According to HSE06, Mg2TiO4 (Pbam) has a computed minimum direct band gap of 4.292 eV and a structural energy difference relative to the Fd-3m form of 62.94 meV atom⁻¹.

According to revM06, Mg<sub>3</sub>CdTe<sub>4</sub> (No. 160) has a computed minimum direct band gap of 3.911 eV. Experimentally, Mg3CdTe4 (alloy, F-43m) has a band gap of 2.8 eV (film).

At the HSE06 level, AlGa<sub>5</sub>P<sub>4</sub>As<sub>2</sub> (No. 156) (-1% uniaxial deformation along [11-20]) shows a computed minimum direct band gap of 1.667 eV, an energy difference ΔE with respect to the unstrained lattice of 0.858 meV atom⁻¹ and a uniaxial stress σ (positive in tension) of -1.278 GPa.

According to PBEsol, ilmenite-type MgGeO<sub>3</sub> has a computed minimum direct band gap of 4.071 eV. In the lab, MgGeO3 (Pbca) shows an optical gap of 5.68 eV (polycrystal, 295 K, diffuse reflectance).

According to r2SCAN+SOC, TlAsF<sub>6</sub> (No. 148) has a computed minimum direct band gap of 5.439 eV.

At the LDA level, TaKF<sub>6</sub> (No. 148) (cell parameters taken from TlTaF<sub>6</sub>) shows a computed minimum direct band gap of 6.601 eV.

According to DD-r2SCANH, ScSiTe3 (P-31m) has a computed minimum direct band gap of 1.750 eV.

According to PBEsol+U, Nb<sub>2</sub>MgO<sub>6</sub> (No. 38) has a computed minimum direct band gap of 3.481 eV. In experiments on Nb2MgO6 (Pbcn), the optical gap is 4.2 eV (single crystal, 15 K, optical absorption edge).

According to MS2, SrInClBr2 (P21/m) (+1.2% biaxial strain in the (001) plane) has a computed minimum direct band gap of 3.105 eV.

According to HSE06, MgZn3Se2Te2 (P3m1) (-2.4% biaxial strain in the (0001) plane) has a computed minimum direct band gap of 1.592 eV, an energy difference ΔE with respect to the unstrained lattice of 9.775 meV atom⁻¹ and an avg. in-plane stress (+ = tension) of -2.495 GPa.

According to DD-RSH-CAM, TlPF<sub>6</sub> (No. 148) (cell parameters taken from TlAsF<sub>6</sub>) has a computed minimum direct band gap of 9.927 eV.

According to TPSS, GaAl3Sb3As (Pm) has a computed minimum direct band gap of 0.401 eV.

According to HSE06, HfCa<sub>4</sub>Ge<sub>3</sub>O<sub>12</sub> (No. 2) has a computed minimum direct band gap of 5.044 eV.

At the evGW0@r2SCAN level, SrBaRbO<sub>6</sub>Br (No. 160) shows a computed minimum direct band gap of 3.836 eV.

At the PBEsol+D3 level, Al<sub>4</sub>CO<sub>4</sub> (No. 36) (+0.75% uniaxial deformation along [001]) shows a computed minimum direct band gap of 3.917 eV.

At the DD-PBE0 level, Cs<sub>6</sub>OSe<sub>2</sub> (No. 164) (cell parameters taken from Cs<sub>6</sub>OPo<sub>2</sub>) shows a computed minimum direct band gap of 3.098 eV.

According to r2SCAN, ordered In₀.₅Al₀.₂₅Ga₀.₂₅P₀.₇₅As₀.₂₅ (Cm, #8) ((010) in-plane biaxial strain of +1%) has a computed minimum direct band gap of 1.271 eV.

According to HSE06, Bi<sub>2</sub>SnSe<sub>2</sub>Te<sub>2</sub> (No. 160) (ε<sub>biax</sub> = +0.8% in the (0001) plane) (remark: doubtful: the k-points may have missed a band edge, or a crossing of bands) has a computed minimum direct band gap of 0.198 eV.

At the HSEsol level, CaZn3SeTe3 (R3m) (+0.8% biaxial strain in the (0001) plane) shows a computed minimum direct band gap of 2.067 eV.

At the GW (G₀W₀@HSE06) level, AuCuRb<sub>2</sub>C<sub>4</sub> (No. 47) shows a computed minimum direct band gap of 3.782 eV.

According to LDA, SnSi<sub>3</sub>O<sub>8</sub> (No. 12) has a computed minimum direct band gap of 3.671 eV.

According to DD-r2SCANH, Al<sub>2</sub>In<sub>3</sub>P<sub>4</sub>Sb (No. 44) (+1.6% uniaxial deformation along [100]) has a computed minimum direct band gap of 1.620 eV.

According to B3PW91, MgPbSSe (No. 12) has a computed minimum direct band gap of 3.047 eV.

According to M06-SX, Na2AcYS4 (P2/m) (at 4.5 GPa) has a computed minimum direct band gap of 3.482 eV.